Calculated properties

We ran HSE06 on ReMoPBi3 in Cm and found that its average volume per atom is 21.0 Å^3/atom.
When Cs4CdAs2 in R-3m is calculated with PBEsol (remark: without LO-TO splitting), the highest phonon wavenumber at q = 0 (without LO–TO splitting) is 253 1/cm.
We ran r²SCAN on Al3B2Sb5 in I-4m2 ((001) biaxial strain, ε = -4.5%) (remark: doubtful: two programs disagree under PBEsol) and found that its strain energy E_s is 40.89 meV atom⁻¹.
We ran PBEsol on BaAs in P-6m2 (remark: without LO-TO splitting) and found that its highest phonon wavenumber at q = 0 (without LO–TO splitting) is 189 1/cm.
We ran LDA on ordered ZrPtGa0.5Al0.5 in P-6m2 ([1-100]–[0001] shear strain: +6.75%) and found that its electronic DOS in a window of about ±0.2 eV centered on the Fermi energy is 0.609 states/eV per atom.
We ran PBEsol on Ta2RuCo in P4/mmm and found that its magnetic moment is 0.00 Bohr magnetons per atom.
When BaPd2S4 in P2_1/m is calculated with PBE0-1/3, the calculated band gap is 3.09 eV.
We ran SevenNet-l3i5 (machine-learned potential) on ZrNi3Ge2Si2 in Pm and found that its compression modulus is 117 GPa.
We ran HSEsol on cyanogen (C2N2) in Pbca ((001) biaxial strain, ε = -1%) and found that its calculated direct band gap is 6.237 eV.
When GaAlNSb in P3m1 is calculated with PBEsol, the electronic DOS in a window of about ±0.2 eV centered on the Fermi energy is 0.366 states/eV per atom.
We ran PBEsol on Mg2ZnBN3 in P6_3/mmc ((0001) biaxial strain, ε = -0.75%) and found that its hole effective mass m_h* harmonically averaged over directions is 0.436 mₑ, its strain energy E_s is 1.181 meV atom⁻¹ and its ⟨σ_∥⟩ (tension positive) is -1.984 GPa.
When NaCl-type plutonium monobismuthide is calculated with HSE06, the electronic DOS in a window of about ±0.2 eV centered on the Fermi energy is 1.367 states/eV per atom, the DOS spin polarization near E_F is 81.13 % and the largest on-site spin moment is 5.200 Bohr magnetons. Measurements on PuBi (Fm-3m) find an ordered moment of 0.5 μB (for Pu).
We ran PBEsol on In2GaAlAs4 in P3m1 (on the lattice of In2GaAlP4) and found that its shear modulus (VRH average) is 25.67 GPa, its VRH-averaged elastic modulus E is 70.93 GPa, its single-crystal elastic constant C11 is 134.3 GPa, its single-crystal elastic constant C12 is 89.52 GPa and its single-crystal elastic constant C13 is 68.64 GPa.
When In2AlPAs2 in Pm is calculated with r²SCAN, the electron effective mass is 0.07 mₑ.
We ran r²SCAN on YTiPt6 in P4/mmm and found that its average volume per atom is 16.1 Å^3/atom.
We ran SevenNet-l3i5 (machine-learned potential) on IrAl8 in I4/mmm and found that its average volume per atom is 15.7 Å^3/atom.
We ran HISS on ScPt3Ge in P4mm and found that its calculated band gap is 0.00 eV.
We ran PBEsol on Zr3Ga in Pm-3m and found that its average volume per atom is 19.8 Å^3/atom.
When Na2NbVS4 in P-6m2 is calculated with PBEsol, the unit cell dimension a is 3.316 Å, the c is 14.07 Å, the ρ is 3.941 g cm⁻³ and the average distance from each atom to its closest neighbor is 2.516 Å.
We ran r²SCAN on Lu2AsO2 in I4/mmm and found that its electronic DOS in a window of about ±0.2 eV centered on the Fermi energy is 0.141 states/eV per atom, its shear modulus (VRH average) is 29.71 GPa, its VRH-averaged elastic modulus E is 80.13 GPa, its single-crystal elastic constant C11 is 168.5 GPa, its single-crystal elastic constant C12 is 84.90 GPa and its single-crystal elastic constant C13 is 34.25 GPa.
We ran PBEsol+SOC on Co3Pd2 in P4/mmm (in the Co3Ni2 lattice) and found that its electronic DOS in a window of about ±0.2 eV centered on the Fermi energy is 0.961 states/eV per atom, its largest on-site spin moment is 1.720 Bohr magnetons and its largest single-atom μ_orb (magnitude) is 0.082 Bohr magnetons.
We ran HSE06+D3(BJ) on Ti3VS3Se5 in P3m1 and found that its magnetic moment is 0.09 Bohr magnetons per atom.
We ran AM05 on Ca2CrAs3 in P-1 (remark: doubtful: it includes the strain energy of another functional's geometry) and found that its ΔE_f is -0.66 eV per atom.
We ran PBEsol on SnMgS2 in I-42d (remark: without LO-TO splitting) and found that its highest phonon wavenumber at q = 0 (without LO–TO splitting) is 329 1/cm.
When Hf4C2GeZn in P-6m2 is calculated with optB88-vdW, the average volume per atom is 16.3 Å^3/atom.
When SnSi5 in C222 is calculated with PBEsol, the ΔE_f is 0.08 eV per atom.
When Ba2CdIn7 in P-4m2 is calculated with mBEEF, the ΔE_f is -0.50 eV per atom.
When CoNiFeCu in Pmm2 is calculated with PBEsol, the average volume per atom is 10.8 Å^3/atom.
When Mn3Pb in Pm-3m is calculated with LDA (remark: not the ground state; doubtful), the ΔE_f is 0.62 eV per atom.
When CaLiGa3 in I-4m2 is calculated with HSE06, the frequency of the lowest Γ-point optical mode (negative values denote imaginary frequencies) is 97.23 1/cm.
We ran PBEsol on TiZr2C2 in Immm (+2% biaxial strain in the (001) plane) and found that its average volume per atom is 14.5 Å^3/atom.
We ran PET-MAD-S 1.6 (machine-learned potential) on Sc2PdZn in Fm-3m and found that its compression modulus is 89 GPa.